DFT results

[LAK] hexagonal Co6ZrGe3Si3 (P-6m2) (remark: doubtful: it includes the strain energy of another functional's geometry): formation energy = -0.15 eV per atom
[PBE] tetragonal NiLa2O4 (I4/mmm): density of states within about 0.2 eV of the Fermi level = 0.358 states/eV per atom, spin polarisation near the Fermi level = -73.25 %, largest spin moment on one atom = 0.922 μB; vs measured: NiLa2O4 (P42/ncm): ordered moment 1.7 μB (for Ni, roughly)
[PBEsol] SiGe (P63/mmc) (remark: doubtful: it includes the strain energy of another functional's geometry): energy relative to the R-3m structure = 259.9 meV/atom
[LDA] Cd3Ga2O5Cl2 (I4/mmm) (remark: doubtful): density of states within about 0.4 eV of the Fermi level = 0.047 states/eV per atom
[rVV10] tetragonal Co2PdGeSi2 (P4mm), P = 4 GPa (remark: doubtful): density of states within about 0.4 eV of the Fermi level = 0.622 states/eV per atom, spin polarisation near the Fermi level = -20.43 %
[PET-MAD-S 1.6 (machine-learned potential)] trigonal ScCuNF (P3m1): formation energy = -1.62 eV per atom
[PBE+U] monoclinic MnCdO2 (C2/m), under uniaxial strain of +0.8% in the [100] direction (remark: doubtful): largest spin moment on one atom = 4.663 μB, energy relative to the unstrained cell = 0.373 meV/atom, uniaxial stress, positive in tension = 1.159 GPa
[PBE] trigonal Cd2SrAs2 (P-3m1): lowest optical phonon at the zone centre (negative if imaginary) = 58.60 cm⁻¹
[PBE0@PBE] trigonal Be2CaCS (P3m1), +2.4% (0001) biaxial strain: calculated band gap = 2.91 eV
[PBEsol] tetragonal VCaSrO4 (I4mm): density of states within about 0.2 eV of the Fermi level = 0.313 states/eV per atom, spin polarisation near the Fermi level = 81.77 %, largest spin moment on one atom = 0.585 μB
[PBE] orthorhombic Ge2BiIn3Se8 (C222): formation energy = -0.28 eV per atom
[PBEsol] monoclinic MnCr3Se4 (P2/m), under uniaxial strain of +1.2% in the [100] direction: magnetic moment = 0.09 μB per atom
[rigid-ion Morse (force field)] BaSrTi2O6 (Fm-3m): lowest optical phonon at the zone centre (negative if imaginary) = 131.5 cm⁻¹
[PBE] hexagonal Al9Co2Eu (P6/mmm), P = 5 GPa: magnetic moment = 0.58 μB per atom
[MACE-MPA-0 (machine-learned potential)] half-Heusler ScNiBi (F-43m): longitudinal speed of sound in a polycrystal = 4.414 km/s, transverse speed of sound in a polycrystal = 2.461 km/s, elastic Debye temperature = 298.2 K
[PBE] rhombohedral VZrC2 (R-3m): volume = 10.9 Å³ per atom
[PBEsol] rhombohedral WNi (R-3m): density of states within about 0.2 eV of the Fermi level = 1.084 states/eV per atom, mean Fermi velocity = 4.297 10⁵ m/s
[PET-MAD-S 1.6 (machine-learned potential)] Cu2NF (P-4m2): formation energy = -0.23 eV per atom
[PBEsol] Ti3W2Al11 (P4mm), -2.4% uniaxial strain along [110]: mean transverse strain = 0.391 %
[PBE] NiAs-type MnSe, -2% (0001) biaxial strain: lowest optical phonon at the zone centre (negative if imaginary) = 96.02 cm⁻¹
[WC] monoclinic ordered Ta1.6Nb0.4Ge (C2/m) (remark: doubtful: the cells may differ in a second way, such as a distortion that only some of them made, so their differences needn't come from the stated change): density of states within about 0.4 eV of the Fermi level = 0.506 states/eV per atom
[PET-OMat-S (machine-learned potential)] chalcopyrite ZnGeAs2, under uniaxial strain of +1% in the [001] direction: volume = 23.6 Å³ per atom; vs measured: unstrained ZnGeAs2 (I-42d): volume 22.40 Å³/atom (diffraction)
[LDA] tetragonal Al2CuNi (P4/mmm): formation energy = -0.48 eV per atom
[GFN1-xTB (tight binding)] monoclinic Al2Ga2NP3 (Pm), sheared by +4.5% between the [010] and [001] axes: energy relative to the unstrained cell = 4.601 meV/atom, shear stress = 1.668 GPa
[PBEsol] tetragonal TiPbO3 (P4mm): volume = 12.7 Å³ per atom; vs measured: volume 12.62 Å³/atom (298 K, diffraction)
[PBEsol] tetragonal CuMg4O5 (I4/mmm): density of states within about 0.2 eV of the Fermi level = 0.306 states/eV per atom
[r2SCAN] orthorhombic WHfO5 (Pmn2_1), P = 4 GPa: volume = 13.9 Å³ per atom
[PBE+D3(BJ)] NbPtS4 (P2/m): volume = 18.9 Å³ per atom
[PBEsol] cubic ordered Cd0.25Zn0.75Se (P-43m), using the CdZn3S4 cell parameters: electron effective mass = 0.11 electron masses
[MACE-MPA-0+D3(BJ) (machine-learned potential)] rhombohedral HfAl2BaO6 (R32): volume = 11.0 Å³ per atom
[PET-OMat-S (machine-learned potential)] Nb3TiN4 (P-6m2) (remark: without LO-TO splitting): highest zone-center phonon = 642 cm⁻¹
[r²SCAN+D3(BJ)-ATM] rhombohedral Al2BiLaO6 (R32), +1% (0001) biaxial strain: volume = 10.9 Å³ per atom